formula & symmetry & case & observed & method & remark & result \\
\hline
Hf$_3$Mn$_2$Ag & P4/mmm & Zn$_{Ag}$ defect, 1 of 4 replaced & - & PET-OMat-S (machine-learned potential) & - & ΔE$_{sub}$ -0.21 eV \\
Zr$_3$TaCr$_8$ & Cm & Y$_{Zr}$ defect (next to 12 Cr, 3 Ta and 1 Zr), 1 of 9 replaced & - & r2SCAN+rVV10 & - & ΔE$_{sub}$ 1.79 eV \\
CsCl-type LiPb & - & - & - & MS0 & - & electronic DOS in a window of about ±0.4 eV centered on the Fermi energy 0.317 states/eV per atom \\
(10-10) CsNiI$_3$ surface & P6$_3$/mmc & thickness t = 20.5 Å & - & HSE & not the ground state & maximum local spin moment 1.565 μ_B \\
NbW$_2$Mo$_3$ & Cmmm & - & - & GGA-PBEsol & - & electronic DOS in a window of about ±0.4 eV centered on the Fermi energy 0.491 states/eV per atom \\
LiAuH$_2$ & R-3m & - & - & mTASK & - & average electron effective mass 0.16 m0 \\
Hf$_3$Ni$_2$Si$_2$Ge$_2$ & Cm & - & - & r²SCAN & - & electronic DOS in a window of about ±0.4 eV centered on the Fermi energy 0.365 states/eV per atom; ΔH$_{mix}$ relative to Hf$_3$Ni$_2$Si$_4$ (C2/m) and Hf$_3$Ni$_2$Ge$_4$ (C2/m) 10.73 meV per atom \\
FePd$_5$ & - & film, in (010) orientation,, thickness of about 11 Å, with substitution of the outermost Pd by Pt & - & r²SCAN & - & spin polarization ratio near the Fermi energy -40.22 %; maximum local spin moment 3.594 μ_B \\
Mg3HfZr12 & P4/mmm & - & - & HSE & - & electronic DOS in a window of about ±0.4 eV centered on the Fermi energy 0.854 states/eV per atom \\
m-LaNbO$_4$ & - & - & volume = 13.95 Å³/atom (diffraction) & GGA-PBEsol & - & volume 13.6 A^3/atom \\
(100) SrTaIr surface & P4/nmm & thickness t = 11.3 Å & - & vdW-DF2 & - & workfunction 2.69 eV \\
(101) HfTa$_4$Nb$_5$ surface & P4/mmm & thickness t = 12.9 Å & - & HSE & doubtful: it includes the strain energy of another functional's geometry & surface energy per unit area 2.34 J m-2 \\
cubic CaSiO3 perovskite & Pm-3m & Co substituting for Ca, 25% Co & - & HSE & - & net spin magnetisation per cell 3 μ_B \\
Lu$_{12}$AsPS$_8$ & Amm2 & - & - & r²SCAN & - & formation energy -1.82 eV atom⁻¹ \\
Ca$_3$As$_2$P & P-62m & - & - & HSE & - & formation energy -1.20 eV atom⁻¹ \\
Y$_2$MnPt$_3$Ga$_4$ & P-4m2 & neutral V$_{Y}$ defect, 30 atoms per supercell & - & GGA-PBEsol & - & average outward relaxation of the first-neighbor shell around the defect -0.010 angstrom; maximum host-atom displacement Δr$_{max}$ 0.105 angstrom \\